MgLaNiSi₂ (I4̄m2), keeping the MgLaPdSi₂ lattice by hybrid DFT (HSE06) → calculated band gap 0.00 eV
In₃Al₃NP₅ (P3m1) by r2SCANh → calculated band gap 0.38 eV
Hf3N4 (C2/m) by HSE12s → calculated band gap 1.96 eV [experiment: Hf3N4 (I-43d): band gap = 1.8 eV (at an unstated temperature, by x-ray absorption and emission)]
In₂SbAsS₆ (Pmn2₁) by hybrid DFT (HSE06) → calculated band gap 2.01 eV
Mg₂YSi₂ (P4/mmm), -0.8% equibiaxial strain in (001) by hybrid DFT (HSE06) → calculated band gap 0.00 eV
Mg₂CdHgSe₄ (Pm) by MN15-L → calculated band gap 1.44 eV
VWAgPt (Pmmm) by DFT-PBEsol → calculated band gap 0.00 eV
In₅Ga₂P₅As₂ (R3m), -0.75% equibiaxial strain in (0001) by hybrid DFT (HSE06) → calculated band gap 0.93 eV
AgVO3 (Cm) by PBEsol+DMFT → calculated band gap 1.45 eV
GeSi₂C₃ (Cm), +2% equibiaxial strain in (001) by hybrid DFT (HSE06) → calculated band gap 1.33 eV
Co₄Ni₂Al₃In₃ (I4/mmm) by hybrid DFT (HSE06) → calculated band gap 0.00 eV
CaCd₂Zn₂Te₅ (R3m), -0.75% uniaxial strain parallel to [0001] by RS-DDH → calculated band gap 1.62 eV
AgCu₂I₄ (P4̄2m), -1.2% equibiaxial strain in (001) by hybrid DFT (HSE06) → calculated band gap 0.00 eV
Sr₃Be₃SbAs₂H₃ (R3) by r2SCAN-L → calculated band gap 1.77 eV
KNbTe₂ (P6̄m2) by WC+SOC → calculated band gap 0.54 eV
V2Cu3Pd3 (C222) by hybrid DFT (HSE06) (remark: not the ground state) → calculated band gap 0.00 eV
Hf₅S (C2/m) by DFT (LDA) → calculated band gap 0.00 eV
CsLiSnS₂ (C2/m) by DFT-PBEsol → calculated band gap 1.46 eV
RbLaTl₂I₆ (R3) by revM06 (remark: doubtful: it relaxed to a cell whose proportions differ from the given one's by over 8%) → calculated band gap 5.63 eV
RuCd₂ (I4/mcm) by HISS → calculated band gap 0.00 eV
Ga₅P₄Sb (R3m), pressure: 6 GPa by vdW-DF-cx → calculated band gap 0.00 eV
Fe3Co4Ge (P4/mmm) by LDA (VWN) → calculated band gap 0.00 eV
Pd5GeP (P4/mmm) by HSEsol → calculated band gap 0.00 eV
WN (Pm-3m) by optPBE-vdW → calculated band gap 0.00 eV
VPd (Pmma), +0.75% uniaxial strain parallel to [100] by HSE12 → calculated band gap 0.00 eV
YMg₂SbO₆ (R3) by AM05 → calculated band gap 3.51 eV
Cu₃Zn (P6̄m2) by hybrid DFT (HSE06) → calculated band gap 0.00 eV
MgGe2S2Se (Immm) by r2SCAN0 → calculated band gap 1.79 eV
K₂PtS₂ (Cmc2₁) by DFT (r2SCAN) → calculated band gap 1.54 eV
LaMnGe (P4/nmm) by PBEsol+DMFT → calculated band gap 0.00 eV
2H-vanadium disulfide by BEEF-vdW → calculated band gap 0.00 eV
In₄NAs₃ (P3m1), pressure: 1.5 GPa by r2SCAN+SOC → calculated band gap 0.00 eV